Calculated properties

vdW-DF-cx run on PTaO4 (Cm, #8) finished: conduction-band effective mass = 0.68 m0
WC run on NbAu6Ga (P4/mmm) (remark: doubtful: it includes the strain energy of another functional's geometry) finished: formation energy per atom = 0.03 eV/atom
GFN1-xTB (tight binding) run on Ga3AlSbP3 (Pm) finished: B0 = 67 GPa
WC run on Ti4CoSi (I422, #97) (remark: doubtful: it includes the strain energy of another functional's geometry) finished: formation energy per atom = -0.46 eV/atom
LDA run on HfPdNi2Ge2 (P4mm), +1% biaxial strain in the (001) plane finished: calculated energy band gap = 0.00 eV
r²SCAN run on RbSrMg4 (F-43m, #216) finished: crystallographic density Dx = 2.221 g/cm3, nearest-neighbor distance averaged over all atoms = 3.460 Å, a-axis lattice constant = 9.315 Å, average distance from the Rb site to its 16 nearest neighbors = 3.907 Å
PET-MAD-S 1.6 (machine-learned potential) run on InGaScAsS3 (Cm, #8) finished: Hill shear modulus = 13.04 GPa, E_VRH = 34.11 GPa, largest normal-mode wavenumber at the simulation cell's Brillouin-zone center = 406.2 cm⁻¹, polycrystalline Poisson's ratio ν (Hill average) = 0.308, vL (polycrystal) = 3.603 km/s, transverse sound velocity vt of the polycrystalline aggregate = 1.898 km/s
r²SCAN run on Sr2Ag3AuAl6 (P-6m2) finished: crystallographic density Dx = 5.912 g/cm3, nearest-neighbor distance averaged over all atoms = 2.813 Å, a-axis lattice constant = 5.622 Å, unit-cell parameter c = 8.801 Å, mean interatomic distance between silver and its 6 nearest neighbouring atoms = 2.738 Å, mean interatomic distance between gold and its 6 nearest neighbouring atoms = 2.721 Å
GGA-PBEsol run on MgCdZn2S4 (P-42m), +1% biaxial strain in the (001) plane finished: elastic strain energy = 0.891 meV/atom, mean in-plane stress σ∥ (positive = tensile) = 0.663 GPa
PET-OMat-S (machine-learned potential) run on SrAg4Sb2 (R-3m, #166), +2% strain applied along the [11-20] axis finished: cell volume per atom = 24.1 Å³/atom; vs lab value: unstrained SrAg4Sb2 (R-3m): volume 23.19 Å³/atom (295 K, diffraction)
TM run on Ti2PtAl3 (R-3m, #166) finished: formation energy per atom = -0.66 eV/atom
r²SCAN run on Rb3BAs2 (C2/c, #15), +3.6% shear, axes [001] and [010] finished: calculated direct gap Eg,dir = 2.049 eV